ZnAs2O3Cl2 (P212121)
functional: r²SCAN+D4
V/N: 17.7 Å³ per atom

TaMoPt4 (Pmmm)
functional: rev-vdW-DF2
V/N: 15.5 Å³ per atom

SrB2C2 (No. 140)
functional: r²SCAN
V/N: 11.8 Å³ per atom

RbGeBr3 (R-3)
functional: r²SCAN+rVV10
V/N: 36.9 Å³ per atom
measured: RbGeBr3 (Pna21): volume 34.80 Å³/atom (diffraction)

CuSbCl4 (I41/a)
functional: r²SCAN+D4
V/N: 22.2 Å³ per atom

cesium niobium fluoride (CsNbF6) (No. 148)
functional: r²SCAN
V/N: 18.1 Å³ per atom
measured: volume 18.22 Å³/atom (diffraction)

potassium vanadium oxide (K3V5O14) (No. 157)
functional: r²SCAN
V/N: 14.9 Å³ per atom
measured: volume 14.72 Å³/atom (100 K, diffraction)

intermetallic HgTlBi (No. 156)
functional: GGA-PBEsol
V/N: 27.7 Å³ per atom

lanthanum antimonide (LaSb3) (No. 221)
functional: GGA-PBE
V/N: 28.4 Å³ per atom

LaN2 (C2/c)
functional: r²SCAN
V/N: 14.8 Å³ per atom

sodium strontium antimonide (NaSrSb) (No. 129)
functional: r²SCAN+rVV10
V/N: 31.8 Å³ per atom

intermetallic Rb2Au2Cd (No. 71)
functional: r²SCAN
V/N: 31.1 Å³ per atom